First-principles data

## NdIr2Si2 [P4/nmm]
r2SCAN results
V/N: 17.2 Å^3/atom

## tetragonal Hf$_{2}$Zr$_{8}$ZnSb$_{5}$ [I422, no. 97]
r2SCAN results
V/N: 21.6 Å^3/atom

## CaCu5-type SrCu5 [P6/mmm]
r2SCAN results
V/N: 15.7 Å^3/atom
expt.: volume 16.21 Å³/atom (diffraction)

## trigonal Ba$_{8}$Bi$_{15}$TaO$_{48}$ [P312, no. 149]
r2SCAN results
V/N: 17.4 Å^3/atom

## monoclinic LuTiTaO$_{6}$ [P2$_{1}$/c, no. 14]
r2SCAN results
V/N: 11.5 Å^3/atom

## rhombohedral CsTe$_{2}$O$_{6}$ [R$\bar{3}$m, no. 166]
HSE06 results
V/N: 15.7 Å^3/atom
expt.: volume 15.55 Å³/atom (298 K, diffraction)

## monoclinic Ir$_{2}$Zn$_{5}$ [C2/c, no. 15]
r2SCAN results
V/N: 14.0 Å^3/atom

## orthorhombic MgScCrS$_{4}$ [Imma, no. 74]
r2SCAN results
V/N: 20.2 Å^3/atom

## monoclinic Li$_{2}$In$_{2}$GeSe$_{6}$ [Cc, no. 9]
r2SCAN+rVV10 results
V/N: 25.8 Å^3/atom
expt.: volume 25.68 Å³/atom (296 K, diffraction)

## Sc2InTe [P63/mmc]
r2SCAN results
V/N: 25.5 Å^3/atom

## monoclinic AgBi$_{24}$Sb$_{7}$Se$_{48}$ [Cm, no. 8]
r2SCAN+rVV10 results
V/N: 29.2 Å^3/atom

## orthorhombic CdZn$_{2}$TeSe$_{2}$ [Cmc2$_{1}$, no. 36]
r2SCAN+rVV10 results
V/N: 26.1 Å^3/atom

## tetragonal tricesium hexafluoroscandate [P4/mnc, no. 128]
r2SCAN results
V/N: 22.0 Å^3/atom

## orthorhombic MgInCrO$_{4}$ [Imma, no. 74]
r2SCAN results
V/N: 11.6 Å^3/atom

## monoclinic CdZn$_{2}$S$_{3}$ [Cc, no. 9]
HSE06 results
V/N: 21.6 Å^3/atom

## tetragonal AgCuHgGeTe$_{4}$ [I$\bar{4}$, no. 82]
r2SCAN results
V/N: 30.4 Å^3/atom